DFT results

NaCuIn2I8 (space group P3m1), 1/1 SL
functional: PBE+D3(BJ)
calculated band gap E_g: 0.00 eV

ZrSeTe, sheet, two layers, turned 180°, Te over a hollow
functional: PBE+D3(BJ)
remark: doubtful
EA: 5.20 eV

bcc Mo
functional: DFT-LDA
density of electronic states g(E) within roughly 0.4 eV on either side of the Fermi level: 0.641 states/eV per atom
orientationally averaged unscreened plasma frequency: 8.892 eV
⟨ρλ⟩ (orientational average): 5.800 10⁻¹⁶ Ω m²
measured: plasma energy 5.78 eV (from infrared Drude fit, optical); Mo (Im-3m): product of resistivity and mean free path 6.2 10⁻¹⁶ Ω m² (film, 295 K, by Fuchs' model, Fuchs-Sondheimer fit of resistivity against thickness)

Sc2GaN3 (space group Immm)
functional: DFT (PBE)
ΔE_f: -1.23 eV per atom

MoWAl2N4 (space group P3m1), 1/1 SL
functional: SevenNet-l3i5 (machine-learned potential)
C44: 42.00 GPa

Al3PSbAs (space group Pmm2), 1 + 1 superlattice
functional: DFT (r2SCAN)
ΔE_f: -0.50 eV per atom

WMoP2SbAs (space group Pm), 2/2 SL
functional: rSCAN
density of electronic states g(E) within roughly 0.4 eV on either side of the Fermi level: 0.326 states/eV per atom

Mn2FeCoPt2Ni2 (space group P4mm), 1/1 SL
functional: DFT (PBEsol)
density: 12.21 g cm⁻³
average nearest-neighbor distance: 2.517 Å
unit-cell parameter a: 2.662 Å
lattice constant c: 14.05 Å
average nearest-neighbor distance around Fe (CN = 12): 2.595 Å
average nearest-neighbor distance around Co (CN = 12): 2.575 Å

ScVAl2Sb2 (space group F222)
functional: DFT (PBEsol)
density of electronic states g(E) within roughly 0.4 eV on either side of the Fermi level: 0.602 states/eV per atom

LaPd2Ge2 (space group I4/mmm)
functional: DFT (PBEsol)
remark: doubtful: it includes the strain energy of another functional's geometry
ΔE_f: -0.87 eV per atom

SiC (space group P-6m2)
functional: LDA (VWN)
calculated band gap E_g: 1.57 eV
measured: SiC (4H, P63mc): band gap 3.27 eV (298 K)

W4GeSi7 (space group Imm2)
functional: DFT (r2SCAN)
density of electronic states g(E) within roughly 0.4 eV on either side of the Fermi level: 0.107 states/eV per atom

Sn2Ge2SeSTe2 (space group Pm), 1/1 SL
functional: DFT-LDA
directional harmonic mean hole mass ⟨1/m_h*⟩⁻¹: 0.424 mₑ

Cs2AgAuO2 (space group C2/m), 1/1 SL
functional: DFT (PBE)
ΔE_f: -0.80 eV per atom

GaSe, sheet, two layers, parallel, Se over Se
functional: hybrid DFT (HSE06)
ionization energy: 6.07 eV

CsLuSeS (space group P2/m), 1/1 SL
functional: BLYP
directional harmonic mean hole mass ⟨1/m_h*⟩⁻¹: 0.491 mₑ

TaAsP (space group P4/mmm), 1/1 SL
functional: WC
density of electronic states g(E) within roughly 0.4 eV on either side of the Fermi level: 0.438 states/eV per atom

MgCl2, 2D form, two monolayers stacked with a 180° twist, chlorine above chlorine
functional: HSEsol
calculated band gap E_g: 7.22 eV

rhodochrosite (MnCO3)
functional: WC
remark: not the ground state
calculated band gap E_g: 1.69 eV

CoRhNi2Cu2 (space group P3m1), 1/1 SL
functional: DFT (r2SCAN)
density of electronic states g(E) within roughly 0.4 eV on either side of the Fermi level: 0.903 states/eV per atom
spin polarization ratio near the Fermi energy: -58.82 %
maximum site-projected spin moment: 2.040 μB

Ni2SnBi (space group P-6m2), 3/3 SL
functional: MACE-MPA-0 (machine-learned potential)
mean atomic volume: 18.8 Å³ per atom

Cd3ZnS2Se2 (space group Pm)
functional: Stillinger-Weber (force field)
mean atomic volume: 25.0 Å³ per atom

cubic Laves phase HfV2
functional: DFT (r2SCAN)
ΔE_f: 0.06 eV per atom

In2Ga2P2SbAs (space group P3m1), 1/1 SL
functional: DFT (PBE)
mean atomic volume: 26.9 Å³ per atom

HfZrO4 (space group Pc), 1/1 SL
functional: HSE06@PBE
calculated band gap E_g: 6.04 eV

SnO2, 2D form, bilayer, 0° twist, O over deeper-lying O
functional: HSEsol
calculated minimum direct energy gap: 4.103 eV

In2Te3, 2D form
functional: PBE+D3(BJ)
ΔE_f: -0.15 eV per atom

CdHgTe2 (space group P2), 2/2 SL
functional: DFT (PBE)
density: 7.199 g cm⁻³
average nearest-neighbor distance: 2.790 Å
unit-cell parameter a: 7.988 Å
b: 9.426 Å
lattice constant c: 10.44 Å
angle β between the conventional lattice vectors a and c: 90.07 deg

BaLaAl2Si2 (space group P6/mmm), 2/2 SL
functional: DFT (PBEsol)
density: 4.252 g cm⁻³
average nearest-neighbor distance: 2.802 Å
unit-cell parameter a: 4.351 Å
lattice constant c: 18.41 Å
average nearest-neighbor distance around Si (CN = 3): 2.512 Å
average nearest-neighbor distance around Al (CN = 3): 2.512 Å

VWGe2Si2 (space group Cmmm)
functional: PET-OMat-S (machine-learned potential)
ΔE_f: -0.18 eV per atom

SbNbC2, 2D form, bilayer, one layer rotated by 180°, Sb directly above C
functional: DFT-LDA
remark: doubtful
ionization energy: 5.99 eV

Ba3NBi (space group P63/mmc)
functional: PBE+D4
mean atomic volume: 34.9 Å³ per atom